## Y₃CoTe (P2₁/m), (1 1 0)-oriented surface, 6.9 Å thick
GGA-PBEsol results
density of states within about 0.2 eV of the Fermi energy: 1.107 states/eV per atom

## MgIr₂ (P6₃/mmc), (101̄0)-oriented surface, 4.5 Å thick
MACE-MPA-0 (machine-learned potential) results
surface formation energy: 1.74 J/m^2

## Ag₆ZrSnSe₈ (Amm2)
GGA-PBEsol results
volume: 26.3 Å^3/atom

## Tl₂Cu₂GeTe₄ (Fmm2), neutral tellurium vacancy (V_Te) (site 2 of 2), supercell of 36 atoms
HSE12 results
remark: doubtful
computed largest gap near EF: 0.966 eV
computed gap between the highest occupied and lowest unoccupied levels: 0.966 eV

## C-type Lu₂Si₂O₇, silicon-site niobium (Nb_Si), 1 in every 6 substituted
DD-RSH-CAM results
computed largest gap near EF: 4.128 eV
computed gap between the highest occupied and lowest unoccupied levels: 4.027 eV
net μ_spin per cell: 1 μB
largest single-site spin moment (m_max): 0.502 μB
experiment: undoped Lu2Si2O7 (C2/m): optical gap 7.15 eV (10 K, exciton peak in synchrotron VUV luminescence excitation)

## PdPtNi4B2 (Pm)
PBEsol+DMFT results
largest persistent d-electron local moment in the paramagnet: 0.093 μB
largest instantaneous d-electron local moment: 1.033 μB
quasiparticle mass enhancement 1/Z: 1.348

## hexagonal La₂O₃ (P3̄m1)
GGA-PBEsol results
single-crystal elastic constant C44: 64.19 GPa
Voigt-Reuss-Hill Poisson ratio ν_VRH: 0.342
longitudinal acoustic velocity (polycrystalline average): 5.178 km/s
polycrystalline transverse sound velocity: 2.538 km/s
Debye temperature (elastic): 337.0 K
experiment: Debye temperature 433 K

## Sn₃Ge₁₃ (Cm), tin-site silicon (Si_Sn) (site 3 of 3), 1 in every 6 substituted
HSE06 results
computed gap between the highest occupied and lowest unoccupied levels: 0.034 eV